Within r²SCAN+U, bridgmanite (magnesium metasilicate) in Pnma is found to have a V/N of 8.1 Å3/atom. As measured, it has a volume of 8.14 Å³/atom (298 K, diffraction).
Ba2CuF6 in Cmce was studied in r²SCAN+U, where its V/N equals 15.1 Å3/atom. Measurements on it find a volume of 15.09 Å³/atom (diffraction).
Li4MgGe in P6/mmm was studied in DFT-r2SCAN, where its V/N equals 16.4 Å3/atom.
Within r²SCAN+rVV10, CaPb3Te4 in Cmmm is found to have a V/N of 33.8 Å3/atom.
FeCo5Ge3 in P63/mcm was studied in DFT-r2SCAN, where its V/N equals 11.6 Å3/atom.
Fe2Ge3 in R-3c was studied in DFT-r2SCAN, where its V/N equals 15.6 Å3/atom.
NiTi4S8 in C2/m was studied in DFT-r2SCAN, where its V/N equals 17.6 Å3/atom.
Within DFT-r2SCAN, ErPdGa2 in Cmcm is found to have a V/N of 17.9 Å3/atom.
Ta3Cr3N in Fd-3m was studied in DFT-r2SCAN, where its V/N equals 13.2 Å3/atom.
Within DFT-r2SCAN, Ti3WN4 in Pm-3m is found to have a V/N of 9.6 Å3/atom.
RbSn3As3 in Pnma was studied in r²SCAN+rVV10, where its V/N equals 29.9 Å3/atom.
LiNd2RuO6 in P21/c was studied in r²SCAN+rVV10, where its V/N equals 11.8 Å3/atom.
Within DFT-r2SCAN, Mg2SnSiP4 in I-4 is found to have a V/N of 22.9 Å3/atom.
Within DFT-r2SCAN, NH4CaCl3 in Pmc21 is found to have a V/N of 16.5 Å3/atom.
Within DFT-r2SCAN, PbSnO4 in Cmmm is found to have a V/N of 13.1 Å3/atom.
diindium tritelluride (In2Te3) in Imm2 was studied in r²SCAN+rVV10, where its V/N equals 36.0 Å3/atom. Experimentally, In2Te3 (F-43m) has a volume of 35.18 Å³/atom (diffraction).
Within DFT-r2SCAN, antifluorite dirubidium oxide in Fm-3m is found to have a V/N of 25.6 Å3/atom. Experimentally, Rb2O (Fm-3m) has a volume of 25.52 Å³/atom (diffraction).
CsCl-type TiFe was studied in DFT-r2SCAN, where its V/N equals 12.7 Å3/atom. In experiments on TiFe (Pm-3m), the volume is 13.18 Å³/atom (diffraction).
Within DFT-r2SCAN, Ca2ScRuO6 in P21/c is found to have a V/N of 11.8 Å3/atom.
Within DFT-r2SCAN, ordered InAs0.25P0.75 in Amm2 is found to have a V/N of 26.4 Å3/atom.
Within r²SCAN+rVV10, BaSn3S4 in P21/m is found to have a V/N of 26.1 Å3/atom.
MnNi3Ga in C2/c was studied in DFT-r2SCAN, where its V/N equals 11.6 Å3/atom.
Fe5Al3 in P4/mbm was studied in DFT-r2SCAN, where its V/N equals 12.8 Å3/atom.
Within DFT-r2SCAN, Ti15VO24 in P1 is found to have a V/N of 10.3 Å3/atom.